DFT results

We ran MACE-MPA-0 (machine-learned potential) on barium fluorogermanate (space group R$\bar{3}$m, #166) (+2.4% biaxial strain in the (0001) plane) (remark: without LO-TO splitting) and found that its maximum zone-center phonon frequency (no LO-TO splitting) is 571 1/cm.

We ran MACE-MPA-0+D3(BJ) (machine-learned potential) on In2GaAlO6 (space group R3) (remark: without LO-TO splitting) and found that its maximum zone-center phonon frequency (no LO-TO splitting) is 649 1/cm.

We ran PET-OMat-S (machine-learned potential) on CdMgS$_2$ (space group R3m, #160) (+1% biaxial strain in the (0001) plane) (remark: without LO-TO splitting) and found that its maximum zone-center phonon frequency (no LO-TO splitting) is 319 1/cm.

When WZ indium monophosphide is calculated with PBEsol (remark: without LO-TO splitting), the maximum zone-center phonon frequency (no LO-TO splitting) is 326 1/cm. Experimentally, InP (zinc blende, F-43m) has a highest zone-centre phonon of 305 cm⁻¹ (single crystal, 300 K, Raman scattering).

When GaC (space group P6$_3$/mmc, #194) is calculated with rev-vdW-DF2 (remark: without LO-TO splitting), the maximum zone-center phonon frequency (no LO-TO splitting) is 583 1/cm.

When hcp copper (space group P6$_3$/mmc, #194) (+1% biaxial strain in the (11-20) plane) is calculated with GFN1-xTB (tight binding) (remark: without LO-TO splitting), the maximum zone-center phonon frequency (no LO-TO splitting) is 137 1/cm.

We ran PBEsol on ZrCr2N3 (space group I4/mmm) (remark: not the ground state; without LO-TO splitting) and found that its maximum zone-center phonon frequency (no LO-TO splitting) is 631 1/cm.

We ran PBEsol on TiZrBa$_2$O$_6$ (space group Fm$\bar{3}$m, #225) (+1% biaxial strain in the (001) plane) (remark: without LO-TO splitting) and found that its maximum zone-center phonon frequency (no LO-TO splitting) is 766 1/cm.

When vanadium disilicide (space group Fddd, #70) is calculated with PBE (remark: without LO-TO splitting), the maximum zone-center phonon frequency (no LO-TO splitting) is 465 1/cm.

When Pb$_3$CuZr$_5$ (space group P6$_3$/mcm, #193) (at 0.5 GPa) is calculated with MACE-MPA-0 (machine-learned potential) (remark: without LO-TO splitting), the maximum zone-center phonon frequency (no LO-TO splitting) is 204 1/cm.

We ran r2SCAN on Sc3AlN4 (space group P4/mmm) (remark: without LO-TO splitting) and found that its maximum zone-center phonon frequency (no LO-TO splitting) is 774 1/cm.

We ran PBEsol on Cd$_4$SSe$_2$Te (space group P3m1, #156) (-2% biaxial strain in the (0001) plane) (remark: without LO-TO splitting) and found that its maximum zone-center phonon frequency (no LO-TO splitting) is 276 1/cm.